First-principles data

KBiSe2 (space group R-3m) by r²SCAN -> mean atomic volume 30.6 Å³ per atom [experiment: volume 30.22 Å³/atom (298 K, diffraction)]
HgCl (space group I4/mmm) by r2SCAN+rVV10 -> mean atomic volume 26.8 Å³ per atom [experiment: volume 27.35 Å³/atom (diffraction)]
omeiite (OsAs2) (space group Pnnm) by LAK -> mean atomic volume 17.6 Å³ per atom [experiment: volume 16.82 Å³/atom (diffraction)]
ferroelectric LiTaO3 (space group R3c) by revPBE+D3 -> mean atomic volume 10.5 Å³ per atom [experiment: volume 10.57 Å³/atom (293 K, diffraction)]
monoclinic Cu2GeS3 by r2SCAN+D3 -> mean atomic volume 18.0 Å³ per atom
demicheleite-(Br) (BiSBr) by HSE06+D3 -> mean atomic volume 25.8 Å³ per atom [experiment: volume 26.00 Å³/atom (diffraction)]
Tl6SI4 (space group P4/mnc) by vdW-DF3-opt2 -> mean atomic volume 36.6 Å³ per atom [experiment: volume 36.69 Å³/atom (293 K, diffraction)]
B19 TiPd by PET-OMat (a learned potential that was trained on PBE), at its own relaxed structure and not DFT's -> mean atomic volume 15.7 Å³ per atom [experiment: TiPd (Pm-3m): volume 16.08 Å³/atom (diffraction)]
L12 LaPd3 (space group Pm-3m) by optB88-vdW -> mean atomic volume 18.9 Å³ per atom [experiment: volume 18.89 Å³/atom (diffraction)]
PbFeO(BO3) (space group Pnma) by vdW-DF-cx -> mean atomic volume 12.1 Å³ per atom [experiment: volume 12.43 Å³/atom (diffraction)]
LaTi2Al20 (space group Fd-3m) by r2SCAN+rVV10 -> mean atomic volume 17.0 Å³ per atom [experiment: volume 17.52 Å³/atom (298 K, diffraction)]
Cs2Ba3(P2O7)2 (space group P212121) by PBE0 -> mean atomic volume 18.0 Å³ per atom [experiment: volume 17.60 Å³/atom (296 K, diffraction)]